Calculated properties

ReSTe [R3m]; optB88-vdW; lowest optical phonon at the zone centre (negative if imaginary): 76.91 cm⁻¹
ZnSiS3, sheet; rev-vdW-DF2; density of states within about 0.2 eV of the Fermi level: 0.226 states/eV per atom
gallium monoselenide, sheet; GLLB-SC; calculated band gap: 3.4 eV
ordered NiW0.5Mo0.5O4 [C2/m]; PBE+U; volume: 13 Å³ per atom
Hg2BiCl [R3m]; RPBE; density of states within about 0.2 eV of the Fermi level: 0.200 states/eV per atom
MoRu11 [R32]; PET-OMAD-S (machine-learned potential); shear modulus (Hill average): 177.0 GPa; Young's modulus (Hill average): 448.3 GPa; elastic constant C11: 555.1 GPa; elastic constant C12: 194.0 GPa; elastic constant C13: 193.7 GPa; elastic constant C33: 609.3 GPa
AuCu3-type YPt3; rSCAN; volume: 17 Å³ per atom; vs measured: volume 16.84 Å³/atom (diffraction)
GaAl2As3 [P3m1], +1% biaxial strain in the (11-20) plane; GFN1-xTB (tight binding); energy relative to the unstrained cell: 1.629 meV/atom; mean in-plane stress, positive in tension: 1.158 GPa
ordered Sc0.8Al0.2N [I4/mmm]; DFT (PBE); density: 4.169 g/cm³; mean distance to the nearest neighbour: 2.150 Å; lattice constant a: 3.159 Å; lattice constant c: 22.11 Å; mean distance from the Al site to its 6 nearest neighbours: 2.181 Å
Zr3Si3N8 [R3], on the lattice of Ge3Si3N8; DFT (PBEsol); mean distance to the nearest neighbour: 1.852 Å; mean distance from the Zr site to its 4 nearest neighbours: 2.045 Å
Hf5Nb3N8 [P2/m], -1% uniaxial strain along [100]; DFT (PBE); lattice constant a: 6.363 Å; lattice constant b: 4.489 Å; lattice constant c: 7.088 Å; density: 11.76 g/cm³; mean distance to the nearest neighbour: 2.211 Å; shortest distance from N to its first shell of neighbours: 2.181 Å
SnWO5 [Pm]; DFT (r2SCAN); calculated smallest direct gap: 1.518 eV